SevenNet-0 (machine-learned potential) run on Fe3Ni3SbAs2 (#189) (remark: not the ground state) finished: volume per atom = 14 Å³/atom
DFT-r2SCAN run on HgF2 (Pnma), +2% uniaxial strain along [100] finished: volume per atom = 13 Å³/atom; vs observed: unstrained HgF2 (Fm-3m): volume 14.17 Å³/atom (diffraction)
DFT-PBEsol run on HfAlC2 (#123), uniaxially strained by +1.2% along [001] finished: volume per atom = 11 Å³/atom
DFT-r2SCAN run on CdHgZn2S4 (#160) finished: volume per atom = 23 Å³/atom
CHGNet 0.3.0 (machine-learned potential) run on CuAgCoBr4 (#82), uniaxially strained by -1.5% along [110] finished: volume per atom = 29 Å³/atom
vdW-DF-cx run on Rb2CaCl4 (I4/mmm) finished: volume per atom = 32 Å³/atom
DFT (LDA) run on LiIrTe2 (#164) finished: volume per atom = 20 Å³/atom
DFT-PBEsol run on BaSrAlTaO6 (#216) finished: volume per atom = 12 Å³/atom
DFT-r2SCAN run on CaYPd4Zn2 (P-6m2) finished: volume per atom = 19 Å³/atom
DFT-r2SCAN run on BaIrSiO6 (#149), uniaxially strained by +1% along [11-20] finished: volume per atom = 14 Å³/atom
PET-MAD-S 1.6 (machine-learned potential) run on LaAgZnSb2 (P3m1) finished: volume per atom = 27 Å³/atom
DFT-r2SCAN run on HfCoP (#189) finished: volume per atom = 13 Å³/atom
SCAN+rVV10 run on L12 Ni3Sn, uniaxially strained by +0.8% along [001] finished: volume per atom = 12 Å³/atom; vs observed: unstrained Ni3Sn (Pm-3m): volume 13.03 Å³/atom (diffraction)
WC run on ordered Zr0.25Ti0.75Si (#8) finished: volume per atom = 15 Å³/atom
DFT (LDA) run on InGaAl2N3As (#8) finished: volume per atom = 14 Å³/atom
PET-OMAD-S+D3(BJ) (machine-learned potential) run on AgAuCl4 (C2/c) finished: volume per atom = 22 Å³/atom; vs observed: volume 24.88 Å³/atom (diffraction)